| compound | space group | case | functional | remark | calculated energy band gap [eV] | measured |
|---|---|---|---|---|---|---|
| GeLi₂O₄Rb₂ | C2/m | - | DD-RSH-CAM | - | 6.31 | - |
| chalcopyrite AgGaS₂ | I-42d | - | evGW0@PBEsol | - | 2.18 | band gap 2.73 eV |
| TiNb₄ intermetallic | C2/m | - | optB88-vdW | - | 0.00 | - |
| hexagonal close-packed Al | - | ε_[0001] = -0.8%, uniaxial | vdW-DF3-opt1 | - | 0.00 | unstrained Al (Fm-3m): band gap 0 eV (a metal, no gap) |
| Sc2AlGa | P4/mmm | - | HSE | - | 0.00 | - |
| molybdenum oxide MoO₃ | P6₃ | -1.2% biaxial strain parallel to (10-10) | optB88-vdW | - | 2.31 | unstrained MoO3 (orthorhombic alpha-MoO3, Pnma): band gap 3.2 eV |
| rock-salt RaSe | Fm-3m | - | HSE | - | 3.09 | - |
| MgO | P42/mnm | - | DSH | - | 7.23 | MgO (Fm-3m): band gap 7.8 eV (direct) |
| Pb₂SSe₂Zn | P3m1 | - | HSE | - | 1.15 | - |
| GaInSSe₂ | Cc | - | r²SCAN | - | 1.98 | - |
| magnesium cadmium oxide Mg₃Cd₂O₅ | C2/m | - | r2SCAN+D3(BJ)-ATM | - | 2.14 | - |
| vanadium ruthenium cobalt silicide VRuCoSi₃ | R3m | +1% biaxial strain parallel to (0001) | AM05 | - | 0.00 | - |
| Ta3Mo5 | Im-3m | - | revTPSS | - | 0.00 | - |
| WC-type NbN | P-6m2 | at 7.5 GPa | MN12-SX | - | 0.00 | NbN (phase not stated) at ambient pressure: band gap 0 eV (a metal, no gap) |
| FeC2N2S2 | C2/m | -1.5% uniaxial strain along [100] | r2SCAN+rVV10 | not the ground state | 0.37 | unstrained FeC2N2S2 (C2/m): band gap 3.2 eV (powder, diffuse reflectance) |
| yttrium molybdenum germanide YMoGe | P4/nmm | - | HSE | - | 0.00 | - |
| BaO₆SeSrZn | F-43m | - | mBEEF | - | 0.20 | - |
| BeHg2Te3 | Cmc21 | - | HISS | - | 1.56 | - |
| Ag₄ClI₃ | Pm-3m | - | GW (G0W0 from HSE06) | - | 1.74 | - |
| Ag₂O₆SnTe | R3 | - | HSE | - | 1.89 | - |
| Al₃As₃GaP | Cm | lattice fixed to that of GaAl₃PSb₃ | PBEsol+D3(BJ) | - | 0.36 | - |
| GaAl4SbAs4 | Imm2 | at 6 GPa | HSE | - | 1.31 | - |
| Ca8Zn3Ag | P422 | - | GGA-PBEsol | - | 0.00 | - |
| Ge₃SiSn₄ | Pmm2 | - | SOGGA | - | 0.00 | - |